DFT results

Compound & Space group & System & Method & Remark & Volume [Å³ per atom] & measured \\
\hline
Ti4PSb3 & Cmmm & - & hybrid DFT (HSE06) & - & 19.7 & - \\
HfAgSn & P6₃mc, no. 186 & - & MACE-MPA-0 (machine-learned potential) & - & 20.8 & - \\
ordered LaHg₀.₇₅Zn₀.₂₅ & P4/mmm, no. 123 & under 8 GPa & r2SCAN+SOC & - & 25.4 & - \\
Zr2Al & I4/mcm & +1.5% uniaxial strain along [100] & DFT (r2SCAN) & - & 21.1 & - \\
Pt₂CuAl & P4/mmm, no. 123 & - & EAM (force field) & doubtful: it relaxed to a cell whose proportions differ from the given one's by over 8% & 14.0 & - \\
Ta₂Mo₄C₃N₃ & P3m1, no. 156 & - & r2SCAN+SOC & - & 10.3 & - \\
HfSe₂Br₂ & P1̄, no. 2 & - & PET-OMAD-S+D3(BJ) (machine-learned potential) & - & 24.9 & - \\
Ir₂PtNi & I4̄m2, no. 119 & +1.5% isotropic strain within the (001) plane & DFT (r2SCAN) & - & 13.8 & - \\
ZrRuSn & P6̄2m, no. 189 & - & PET-OMat-S (machine-learned potential) & - & 19.1 & - \\
La2AgIn3 & P3m1 & - & SCAN+rVV10 & - & 27.2 & - \\
Ni₂Cu₃ & C2/m, no. 12 & - & DFT (r2SCAN) & - & 11.0 & - \\
TaCu2 & Immm & - & rVV10 & - & 14.4 & - \\
W & Pm-3n & -0.75% biaxial strain in the (001) plane & spline MEAM (force field) & - & 15.7 & unstrained W (Pm-3n): volume = 16.42 Å³/atom (diffraction) \\
RhPt₂Zn & I4̄m2, no. 119 & - & PET-OMat-S (machine-learned potential) & - & 14.8 & - \\
V₂Mn & I4/mmm, no. 139 & -0.5% isotropic strain within the (110) plane & MS-B86bl & - & 12.1 & - \\
TiFeNiSi₂ & I4̄m2, no. 119 & - & optPBE-vdW & - & 13.2 & - \\
ordered In₀.₅Al₀.₅Sb & P4̄m2, no. 115 & - & PBEsol+D3(BJ)-ATM+SOC & - & 30.8 & - \\
Ag₄TiS₄ & I4̄2m, no. 121 & - & PET-OMat-S (machine-learned potential) & - & 22.5 & - \\
ZrTaTiSi₆ & P2, no. 3 & - & SCAN & - & 14.9 & - \\
MgLa₂TlN & P4/mmm, no. 123 & - & DFT (PBEsol) & - & 23.2 & - \\
RaCaPd₂O₆ & P3m1, no. 156 & - & hybrid DFT (HSE06) & - & 15.1 & - \\
MgSnO₃ & P2₁/m, no. 11 & - & MACE-MPA-0 (machine-learned potential) & - & 13.6 & - \\
HfTiSi₂C₄ & P3m1, no. 156 & - & vdW-DF-cx & - & 12.5 & - \\
SrPdTe & F4̄3m, no. 216 & - & MS1 & - & 27.0 & - \\